[r²SCAN] AgCo2Sc (P4/mmm) (remark: without LO-TO splitting): highest optical phonon frequency at Γ = 273 cm^-1
[OFR2] BaPt2As (I-42d), -2% uniaxial strain along [110] (remark: doubtful): DOS near EF (about ±0.2 eV) = 0.293 states/eV per atom
[r²SCAN] Nb4B2SnTe (P-6m2), -1.2% uniaxial strain along [11-20]: volume = 16.6 Å3/atom
[SCAN] hexagonal CW (P-6m2), +6.75% shear strain between [0001] and [11-20]: theoretical E_gap = 0.00 eV; vs experiment: unstrained CW (P-6m2): band gap = 0 eV (a metal, no gap)
[r²SCAN] Co4NbRh (F-43m): magnetic moment = 1.21 μ_B/atom
[r²SCAN] Al6NiPtRh4 (I4/mmm): minimum optical phonon frequency ω_min at the Γ point (imaginary modes negative) = 89.26 cm^-1
[r²SCAN] F3FrK2 (P-3m1), +2.4% uniaxial strain along [0001]: static dielectric constant = 7.3
[DFT-LDA] Cs2IKO (P4/mmm): E_f = -1.65 eV/atom
[r²SCAN] S2SnSr (Cm): CBM effective mass = 0.19 m0
[GGA-PBEsol] GeO4Zr (C2221) (remark: without LO-TO splitting): highest optical phonon frequency at Γ = 993 cm^-1; vs experiment: GeO4Zr (I41/a): highest zone-centre phonon = 802 cm⁻¹ (powder, Raman spectroscopy)
[r2SCAN+SOC] Ta3W (Pm-3n): volume = 17.8 Å3/atom
[GGA-PBEsol] LaMg (Imma): EPC constant λ = 0.616, 300 K electron mean free path = 3.437 nm
[GGA-PBEsol] GaIn2La3 (P-3m1), -1.5% uniaxial strain along [11-20]: DOS near EF (about ±0.2 eV) = 0.633 states/eV per atom, energy difference ΔE with respect to the unstrained lattice = 1.135 meV atom⁻¹, σ (uniaxial, tension positive) = -0.806 GPa
[r²SCAN] Co2P2Zr (I4/mmm): minimum optical phonon frequency ω_min at the Γ point (imaginary modes negative) = 149.0 cm^-1
[HSE] Ba2OsBiO6 (R-3), at 1.5 GPa (remark: not the ground state): maximum local spin moment = 1.688 μ_B
[GGA-PBEsol] RhRu (I41/amd): volume = 13.4 Å3/atom
[HSE] C3Mo2Si3W4 (P3m1): volume = 12.3 Å3/atom
[GGA-PBEsol] HfN4Ru3 (Pm-3m) (remark: doubtful: two programs disagree under PBEsol): E_f = 0.02 eV/atom
[DFT-LDA] Cl4Na2Pb (Cmmm): mean clamped-ion dielectric constant = 3.160, directionally averaged long-wavelength refractive index = 1.778
[DFT-LDA] LaMg3Sc2 (P4/mmm): volume = 24.5 Å3/atom
[HSE] Sn6SiO8 (F-43m), +2.25% shear strain between [110] and [001]: theoretical E_gap = 2.36 eV
[v2-sregTM] Ge2InNbO8 (I-4m2): CBM effective mass = 1.45 m0
[AM05] AlNbO4 (I41md) (remark: without LO-TO splitting): highest optical phonon frequency at Γ = 852 cm^-1
[GGA-PBEsol] F6K3Zn (P-1), -3% biaxial strain in the (001) plane (remark: without LO-TO splitting): highest optical phonon frequency at Γ = 450 cm^-1